DFT results

formula; space group; system; experimental value; functional; remark; result
HfTe5; Cmcm; -; -; DFT-LDA; doubtful: it includes the strain energy of another functional's geometry; heat of formation -0.43 eV atom⁻¹
ordered Ba₀.₇₅Sr₀.₂₅O; Amm2; -; -; DD-r2SCANH; -; computed direct gap Eg,dir 4.422 eV
SrMgLiSi₂; P4₂/mmc; -; -; DFT-LDA; -; computed band gap 0.00 eV
α-quartz SiO2; P3221; +3.6% shear strain between [11-20] and [0001]; unstrained SiO2 (α-quartz, P3121): band gap 8.9 eV; DFT (PBEsol); -; computed band gap 5.62 eV
Fe₄Pt; I4/m; 120° magnetic spiral; -; DFT (PBEsol); -; mean nearest-neighbor separation 2.476 Å
V₂MoS₈; Cmm2; -; -; DFT (PBEsol); -; electronic density of states near the Fermi level (within about 0.4 eV) 0.375 states/eV per atom
SiPd₂; I4/mmm; -; SiPd2 (P-62m): volume 13.94 Å³/atom (diffraction); DFT (PBEsol); -; atomic volume 13.8 Å3/atom
Cu₂HgGeSe₂Te₂; Amm2; +3.6% strain along [100], no Poisson relaxation; -; r2SCAN meta-GGA; -; "mean nearest-neighbor separation 2.538 Å; minimum distance from Cu to its nearest neighbors 2.438 Å; longest Cu bond length in the first coordination shell 2.624 Å"
PbCdSn₂S₄; Imma; -; -; PET-OMat-S (machine-learned potential); -; atomic volume 24.5 Å3/atom
Ge₂MnSe₄; C2/m; up-up-down spin configuration; -; optB86b-vdW; -; magnetic moment per atom 0.10 μB/atom
Hg3S2Se; P63mc; -; -; r2SCAN meta-GGA; doubtful; atomic volume 27.3 Å3/atom
HgGaSbTe; R3m; -; -; PBEsol+D3(BJ); -; lowest optical phonon frequency at Γ (imaginary shown as negative) 17.50 cm⁻¹